Q: What does r2SCAN give for Fe2Pd6Cu in Fmmm, no. 69?
A: The E_form is -0.16 eV per atom.

Task: estimate the r2SCAN+D4 result for TiTaSe4 in P2/m.
Answer: exfoliation energy (E_exf) 18.0 meV/Å²

Task: estimate the RPBE result for a (101) slab of ScCoGe in Pnma, no. 62.
Answer: energy of hydrogen adsorption with the revised Perdew–Burke–Ernzerhof (RPBE) functional -0.87 eV, OH adsorption energy using the revised PBE functional of Hammer, Hansen and Nørskov -1.65 eV and ΔE_H* − ΔE_OH* from RPBE 0.78 eV

Task: estimate the r2SCAN+rVV10 result for a (10-1) slab of BiAl(BO3)2 in C2, no. 5.
Answer: surface energy per unit area 1.14 J/m2

Task: estimate the r2SCAN result for PuPt in Cmcm, no. 63 (remark: the magnetic order is undecided).
Answer: total magnetic moment per atom 0.00 Bohr magnetons per atom
Experiment gives PuPt (Cmcm) a saturation moment per atom of 0.11 μB (magnetisation).

Q: What does r2SCANh give for Sn7MoO16 in C2, no. 5?
A: The largest atom-resolved magnetic moment is 1.07 Bohr magnetons, the saturation magnetic polarisation Js is 0.00 T and the FM stabilisation energy against the most favourable competing order is -2 meV per magnetic atom.

Q: What does PBEsol give for a (22-43) slab of CrGe2 in P6222, no. 180 (spin polarization neglected)?
A: The surface energy per unit area is 1.35 J/m2.

Q: What does r2SCAN give for a (201) slab of Hf8N5 in P-4m2, no. 115?
A: The r2SCAN E_ads(H2O, molecular) is -1.44 eV.

Task: estimate the RPBE result for a (001) slab of LaGe (lanthanum monogermanide) in Pnma, no. 62.
Answer: energy of hydrogen adsorption with the revised Perdew–Burke–Ernzerhof (RPBE) functional -0.299 eV, CO adsorption energy using the revised PBE functional of Hammer, Hansen and Nørskov -0.85 eV and ΔE_H* − ΔE_CO* from RPBE 0.55 eV

Task: estimate the HSE06 result for Y3Sc2Ga3O12 (YSGG) in Ia-3d, no. 230.
Answer: calculated Eg^dir 5.52 eV, density ρ 5.19 g/cm^3 and decomposition energy (negative if stable) -23 meV atom⁻¹
When it is measured, the density is 5.2 g/cm³ (garnet).

Q: What does r2SCAN give for ScFe6Ga6 in Immm, no. 71?
A: The largest atom-resolved magnetic moment is 2.43 Bohr magnetons, the saturation magnetic polarisation Js is 0.84 T, the magnitude of the spin polarisation of the Fermi-level density of states is 53 % and the FM stabilisation energy against the most favourable competing order is 7 meV per magnetic atom.

Task: estimate the r2SCAN+rVV10 result for Rb2AuCd in Cmcm, no. 63.
Answer: total magnetic moment per atom 0.00 Bohr magnetons per atom

Task: estimate the r2SCAN result for a (331) slab of Fe2NiGa inverse Heusler alloy.
Answer: surface energy per unit area 2.09 J/m2

Q: What does HSE06 give for ZnGa2S4 (zinc thiogallate) in P-42m, no. 111?
A: The total magnetic moment per atom is 0.00 Bohr magnetons per atom.

Task: estimate the r2SCAN result for the (011) surface of Ba3CaPb2O8 in Pm.
Answer: surface energy per unit area 0.65 J/m2

Q: What does r2SCAN+rVV10 give for LaSeS5 in P1?
A: The E_form is -0.73 eV per atom.

Q: What does r2SCAN give for the (100) surface of Fe2CoSi in P4/nmm?
A: The surface energy per unit area is 2.33 J/m2.

Task: estimate the r2SCAN, against HSE06's band edges result for a Na-on-In substitution in InS (indium monosulfide) in Pnnm, no. 58.
Answer: acceptor charge transition level referenced to the VBM 0.99 eV and deepest defect transition level, from the nearer of the VBM and CBM 0.99 eV

Task: estimate the LDA result for a (210) slab of ThWSi2 in Pnma, no. 62.
Answer: surface energy per unit area 1.76 J/m2

Task: estimate the r2SCAN result for a (10-1) slab of Mg8Hg3BeSe12 in P1, no. 1.
Answer: surface energy per unit area 0.39 J/m2

Q: What does r2SCAN+rVV10 give for a (-121) slab of Ga11RuSe30 in P1, no. 1 (remark: may be polar)?
A: The surface energy per unit area is 0.27 J/m2.

Task: estimate the r2SCAN result for a (310) slab of ZrAuZn2 in Cmcm, no. 63 (remark: perhaps lowered by a distortion).
Answer: surface energy per unit area 1.46 J/m2

Q: What does r2SCAN+rVV10 give for LaCuTeS in P21/c?
A: The calculated Eg^dir is 0.65 eV.

Q: What does PBEsol give for ThRu2B2 in Fddd, no. 70?
A: The V/N is 14.6 Å³ per atom.